When TiWRuNi [P4mm, #99] is calculated with DFT-PBE, the E_form is -0.16 eV/atom. We ran DFT-PBE on Ga4AlAs5 [Cm, #8] (+1% uniaxial deformation along [010]) and found that its distance from aluminum to the furthest atom in its first coordination sphere is 2.493 Å and its average Poisson strain is -0.235 %. When Mg4Tm2ErNi4 [Immm] is calculated with DFT-PBE, the cell volume per atom is 19.0 Å³ per atom. When LaBiAl2O6 [P4/nbm] is calculated with DFT-PBE, the m_e* is 0.60 m₀. When Al2PAs [R3m] is calculated with DFT-PBE (remark: doubtful: it includes the strain energy of another functional's geometry), the E_form is -0.55 eV/atom. When Mo2Se3Te [P3m1, #156] (ε_biax = +1% in the (0001) plane) is calculated with PBE0@PBE, the calculated E_g^dir is 2.240 eV. Measurements on Mo2Se3Te (alloy, P63/mmc) find an optical gap of 1.42 eV (1 layer, photoluminescence peak). We ran MACE-MPA-0+D3(BJ) (machine-learned potential) on YLuTa2O8 [P2] and found that its arithmetic mean of the Voigt and Reuss shear moduli is 62.85 GPa and its E_VRH is 163.4 GPa. We ran GFN1-xTB (tight binding) on AlB5N6 [Amm2, #38] (remark: doubtful: it relaxed to a cell whose proportions differ from the given one's by over 8%) and found that its m_h* (harmonic average over directions) is 1.803 m₀.